First-principles data

KLaVS4 [P-1] | r²SCAN+rVV10 | net magnetic moment: 0.1 μB/atom
Cs2SnSe3 [C2/m] | r²SCAN+rVV10 | distance to the next valence band: 0.00 eV
Hf2TiNi4Si4 [Immm] | DFT-r2SCAN | mean Bader charge (Hf): 1.68 e | mean Bader charge (Ti): 1.36 e | mean Bader charge (Ni): -0.66 e | mean Bader charge (Si): -0.52 e
Na2 S4 Sn1 Sr1 [R3c] | r²SCAN shifted to the HSE06 gap | refractive index at 589 nm (across c): 2.18 | refractive index at 589 nm (along c): 2.22
Pd12AuIn3 [P4/mmm] | DFT-r2SCAN | absorption of a small sphere in water (400 to 700 nm): 19 μm²/μm³ | absorption of a small sphere in water (700 to 1350 nm): 4.6 μm²/μm³
TaP (tantalum phosphide) [I4_1md] | DFT-r2SCAN | field gradient Vzz (Ta): -3.11 ×10²¹ V/m² | field gradient's asymmetry (Ta): 0.02 | quadrupole coupling size (Ta): 239 MHz | highest NQR line (Ta): 51.1 MHz | field gradient Vzz (P): 0.90 ×10²¹ V/m² | field gradient's asymmetry (P): 0.06; vs experiment: field gradient asymmetry = 0.423 (for Ta, at 4.2 K, by nuclear quadrupole resonance, on a powder)
La8IrAl2 [C2/m] | DFT-r2SCAN | electrons per atom (filled shells, La 5d): 2.3 | band centre from the Fermi level (filled shells, La 5d): -1.44 eV | electrons per atom (filled shells, La 4f): 0.2 | band centre from the Fermi level (filled shells, La 4f): -1.18 eV | electrons per atom (filled shells, Ir 5d): 7.9 | band centre from the Fermi level (filled shells, Ir 5d): -2.84 eV
Cl1 H2 O2 Sc1 [P2_1/m] | r²SCAN+rVV10 | electron mass (along b): 2.0 m_e | electron mass (at 2° from the normal to the ab plane): 2.6 m_e | electron mass (at 2° from a): 5.4 m_e
Ag1 Cd3 Pd2 [P4/mmm] | DFT-r2SCAN | volume: 18 Å³/atom
Cr1 F8 In2 [C2/m] | r²SCAN+U (remark: elastically unstable) | density: 4.90 g/cm³
Ca3 In2 Sn1 [Cmmm] | DFT-r2SCAN | field gradient Vzz (In): -0.96 ×10²¹ V/m² | field gradient's asymmetry (In): 0.73 | quadrupole coupling size (In): 17.9 MHz | highest NQR line (In): 2.85 MHz | field gradient Vzz (Sn): 12.3 ×10²¹ V/m² | field gradient's asymmetry (Sn): 0.10
C8H6Br2CdN4 [Cmcm] | r²SCAN+rVV10 shifted to the HSE06 gap | refractive index at long wavelengths: 1.88 | electronic permittivity: 3.53 | refractive index at 589 nm: 1.95 | birefringence at long wavelengths: 0.342 | birefringence at 589 nm: 0.403 | Abbe number: 15